Computed values

CuHgZnBeAlTe5 (C2), (111) surface by r2SCAN+rVV10 -> γ_surf 0.51 J/m2
tetragonal SiS2 (I-42d), (310) surface by r²SCAN -> γ_surf 0.69 J/m2
Hf2Ta5W2N10 (Pmm2) by r²SCAN -> theoretical density 12.91 g/cc, decomposition energy (negative if stable) 137 meV per atom, cohesive energy 7.31 eV/atom, electronic DOS g(E_F) 0.15 per eV per atom
antiperovskite La3AlC, (111) surface by r2SCAN+rVV10 -> γ_surf 0.96 J/m2
Mn3Re2O10 (R-3m) by r2SCAN+rVV10 -> V/N 16.0 Å³/atom
DyPaO4 (Fd-3m) by r²SCAN -> E_f -4.02 eV/atom
InAl2As3 (Cmc21), face: (1 0 0) by a search for surface states (r2SCAN) -> theoretical total in-gap energy width of surface states 0.11 eV, theoretical extent of occupied surface states into the band gap 0.00 eV, theoretical energy depth to which empty surface states extend into the bandgap 0.11 eV
ThNb2C3 (Immm) by GGA-PBEsol -> bulk modulus 229 GPa
ZnGaAlGeP4 (I-4) by r2SCAN+rVV10 -> V/N 20.0 Å³/atom
ZrNi4Si2 (P42/mnm), (111) surface, no spin by r²SCAN -> γ_surf 2.35 J/m2
Eu4Hf13N21 (C2/m) by GGA-PBEsol -> E_f -1.70 eV/atom
Y6AgBi2 (P-62m), neutral vacant bismuth site (Va_Bi), Bi-rich by r²SCAN -> energy of formation 3.78 eV
Cs2Y6Ge5Se7 (P1), (001) surface by r²SCAN -> γ_surf 0.22 J/m2
Zr4N2H (C2/m), neutral N vacancy, N-rich by r²SCAN -> energy of formation 4.29 eV
Ga4SnSe7 (Pc) by r2SCAN+rVV10 -> V/N 26.4 Å³/atom; vs lab value: volume 26.25 Å³/atom (293 K, diffraction)
Ca4Ga6O13 (I-43m), (310) surface by r²SCAN (remark: may be polar) -> γ_surf 1.37 J/m2